First-principles data

DFT (PBE) predicts that Ta2VN3 (P-6) (-1.5% biaxial strain in the (0001) plane) has a calculated band gap of 0.00 eV.
HSE06@PBE predicts that K3TaNb2O9 (Cmmm) (+1% uniaxial strain along [010]) has a calculated smallest direct gap of 3.835 eV.
MACE-MPA-0 (machine-learned potential) gives Lu$_{2}$InGaO$_{6}$ (P$\bar{3}$m1, no. 164) (remark: without LO-TO splitting) a highest zone-center phonon frequency of 627 cm⁻¹.
DFT (PBEsol) predicts that MoVS$_{2}$Se$_{2}$ (P$\bar{6}$m2, no. 187) has a net magnetic moment of 0.11 μB per atom.
MACE-MPA-0 (machine-learned potential) predicts that YNbO$_{4}$ (Cmmm, no. 65) (at 1.5 GPa) (remark: without LO-TO splitting) has a highest zone-center phonon frequency of 751 cm⁻¹. In experiments on YNbO4 (M fergusonite (monoclinic), C2/c) at ambient pressure, the highest zone-centre phonon is 815 cm⁻¹ (powder, Raman-active modes only, Raman spectroscopy).
DFT (PBEsol) predicts that defect chalcopyrite CdGa2Te4 (I-4) (+2.4% biaxial strain in the (001) plane) has a volume of 31.9 Å³ per atom. In the lab, unstrained CdGa2Te4 (I-4) shows a volume of 31.32 Å³/atom (diffraction).
PET-OMat-S (machine-learned potential) gives LiAgIn$_{2}$Se$_{4}$ (I$\bar{4}$, no. 82) an elastic constant C44 of 19.67 GPa.
DFT (PBE) gives Hf$_{2}$TiC$_{3}$ (P$\bar{3}$m1, no. 164) a lowest optical phonon at the zone centre (negative if imaginary) of 120.2 cm⁻¹.
EAM (force field) gives AgAl (R$\bar{3}$m, no. 166) (-2% uniaxial strain along [1-100]) an energy relative to the unstrained cell of 2.244 meV/atom and a uniaxial stress, positive in tension of -2.202 GPa.
rigid-ion Morse (force field) predicts that GeSi$_{2}$O$_{6}$ (C2, no. 5) (+3% biaxial strain in the (001) plane, other dimensions held) has an energy relative to the unstrained cell of 5.467 meV/atom and a mean in-plane stress, positive in tension of 1.997 GPa.
DFT (PBE) predicts that Nb4CN3 (P-6m2) has a density of states within about 0.4 eV of the Fermi level of 0.428 states/eV per atom.
RPBE gives a sheet of CuSnO2 (+1.6% biaxial strain in its plane) a density of states within about 0.2 eV of the Fermi level of 0.412 states/eV per atom, an energy relative to the unstrained cell of 5.749 meV/atom and a mean in-plane stress, positive in tension of 1.384 N/m.